1. LaIr4Ge6 (space group I-42m, #121), (001) face, 8.9 Å film: LDA density of states within about 0.2 eV of the Fermi level 0.433 states/eV per atom
2. A-type diterbium trioxide: r2SCAN volume 14 Å³/atom; vs observed: Tb2O3 (C2/m): volume = 14.19 Å³/atom (diffraction)
3. Ba2FeCu3Ga10 (space group Cm, #8): r2SCAN (remark: doubtful: it includes the strain energy of another functional's geometry) energy of mixing from BaFe2Ga5 and BaCu2Ga5 in the Immm structure 8.432 meV/atom
4. SrTi2Nb2O6 (space group Cmmm, #65), point defect S_O (3-fold site), 1 in 18: N12 (remark: doubtful: it includes the strain energy of another functional's geometry) substitution energy 3.2 eV
5. BaAlSiF (space group P4/nmm, #129), (101) face, 11.5 Å film: PBEsol work function 3.9 eV
6. Hf3SnS8 (space group P2/m), Nb substituting for Hf (site 1 of 2), 1 in 6: rVV10 substitution energy 1.9 eV
7. Sc2SiS (space group R-3m, #166), (11-20) face, 7.4 Å film: r2SCAN density of states within about 0.2 eV of the Fermi level 0.368 states/eV per atom
8. AlB2-type zirconium boride, (10-11) face, 12.9 Å film: SevenNet-0 (machine-learned potential) surface energy 2.2 J/m2
9. Mg2Pd4Sn3, (001) surface slab, about 9 Å thick ({0001} on the underlying hexagonal axes), with Si for the outermost Sn: HSE12s (remark: doubtful) work function 5.0 eV
10. Hg3ZnTe4 (space group I-42m, #121), (100) face, 9.6 Å film: HSE06 electron affinity 3.9 eV
11. Cu3Au-type PtCu3, point defect Co_Pt, 1 in 8: PBEsol substitution energy 1.4 eV
12. Pd2AuSi4 (space group R-3m), neutral Pd vacancy, 28-atom cell, from the pure elements: HSE06 (remark: doubtful: it includes the strain energy of another functional's geometry) formation energy 2.0 eV